| formula | space group | system | method | remark | result | experiment |
|---|---|---|---|---|---|---|
| Cs2SnBr4I2(101) surface | I4/mmm | slab thickness = 12.8 Å | DFT-LDA | - | computed min. direct gap 1.105 eV | Cs2SnBr4I2 (alloy, Fm-3m): band gap 1.63 eV (film, from diffuse reflectance spectra) |
| Mg2Ga2S5 | P-3m1 | two-dimensional structure, 2 layers thick | HISS | - | computed min. direct gap 3.011 eV; direction-averaged hole mass mh (harmonic mean) 0.580 m0 | - |
| MgPbSe2(11-20) surface | R3m | slab thickness = 12.0 Å | r2SCAN+rVV10 | - | computed min. direct gap 1.846 eV | - |
| Cd2SeTe | Pmn2_1 | - | GGA-PBEsol | - | computed min. direct gap 0.375 eV | - |
| Ti2PdS6 | P-1 | two-dimensional structure, 2 layers thick | HSE12 | - | computed min. direct gap 1.632 eV | - |
| K2AgAuTe2(11-20) surface | P-6m2 | slab thickness = 7.0 Å | HSE | - | computed min. direct gap 2.225 eV | - |
| InGaSSe(110) surface | Pmn2_1 | slab thickness = 11.8 Å | PBEsol+D3 | doubtful: the cells may differ in a second way, such as a distortion that only some of them made, so their differences needn't come from the stated change | computed min. direct gap 1.727 eV | - |
| Mg2HgZnS4(11-20) surface | P3m1 | slab thickness = 4.0 Å | GGA-PBEsol | - | computed min. direct gap 2.719 eV | - |
| Mg2SeI2 | P-3m1 | sheet, 3 layers | PBEsol+D3(BJ) | - | computed min. direct gap 2.845 eV | - |
| In2Al2BAs5(11-20) surface | R3m | slab thickness = 6.0 Å | r2SCAN+D3(BJ)-ATM | - | computed min. direct gap 0.349 eV | - |
| N2S3Cl2 | P21 | sheet, 3 layers | vdW-DF-cx | - | computed min. direct gap 1.681 eV | - |
| ZrPtSe4 | C2/m | two-dimensional structure, layer count 1 | HSEsol | - | computed min. direct gap 1.194 eV | - |
| Ga4AlSb5 | I-4m2 | - | HISS | - | computed min. direct gap 1.247 eV | Al0.2Ga0.8Sb (alloy, F-43m): band gap 0.94 eV (300 K, cast ingot, p-type 8.6e17 to 2.8e18 cm-3, optical) |
| Al2BP2As(100) surface | I-4m2 | slab thickness = 3.6 Å | mBEEF | - | computed min. direct gap 2.063 eV | - |
| Li2Ba2PSb | P-6m2 | (11-20) surface, 4.7 Å film | r2SCAN+D4 | - | computed min. direct gap 1.040 eV | - |
| Li4SrBi2(11-20) surface | R-3m | slab thickness = 11.9 Å | HSE | - | computed min. direct gap 1.109 eV | - |
| SrYAuSe3 | P21/m | (010) surface, 6.1 Å film | GGA-PBEsol | - | computed min. direct gap 0.870 eV | - |
| stannite Cu2HgSiTe4(100) surface | - | slab thickness = 15.2 Å | GGA-PBEsol | doubtful: the gap is so narrow that the bands may be crossed or inverted | computed min. direct gap 0.232 eV | - |
| CaTiF6 | Fm-3m | (001) surface, 8.2 Å film | HISS | - | computed min. direct gap 8.168 eV | - |
| AuTlS2(100) surface | P4/mbm | slab thickness = 14.8 Å | HSE | - | computed min. direct gap 1.508 eV | - |
| Sn3S5Se | P31m | - | r2SCAN+D3(BJ) | - | computed min. direct gap 1.814 eV | - |
| LaTlSeTe(11-20) surface | R3m | slab thickness = 8.9 Å | DFT-LDA | - | computed min. direct gap 1.816 eV | - |
| BeZn3S2Se2(11-20) surface | R3m | slab thickness = 7.6 Å | HSE03 | - | computed min. direct gap 3.350 eV | - |
| Ca2AsI(11-20) surface | R-3m | slab thickness = 4.3 Å | GW (G0W0@r2SCAN) | - | computed min. direct gap 3.169 eV | - |
| BeZnS2 | - | thin film exposing the (010) face, ~12 Å slab cut parallel to the {10-10} planes of the hexagonal parent structure | HSE | - | computed min. direct gap 4.388 eV | - |
| MgCd2S3(010) surface | Cmc2_1 | slab thickness = 10.6 Å | HSE12s | - | computed min. direct gap 3.061 eV | - |
| RbIF | I4/mmm | - | HISS+SOC | - | computed min. direct gap 2.708 eV | - |
| BaAu2P4 | Fddd | - | mTASK | - | computed min. direct gap 1.276 eV | - |
| HRhS2 | Pmn2_1 | two-dimensional structure, 2 layers thick | GW (G0W0@r2SCAN) | - | computed min. direct gap 1.380 eV | - |
| GaAl2BN4 | I-4 | - | HSE | - | computed min. direct gap 4.333 eV; direction-averaged hole mass mh (harmonic mean) 0.619 m0 | - |
| LuO2 | C2/m | (010) surface, 3.6 Å film | GGA-PBEsol | - | computed min. direct gap 2.757 eV | - |
| LiBa2CuP2(11-20) surface | P-6m2 | slab thickness = 6.4 Å | HLE16 | - | computed min. direct gap 1.407 eV | - |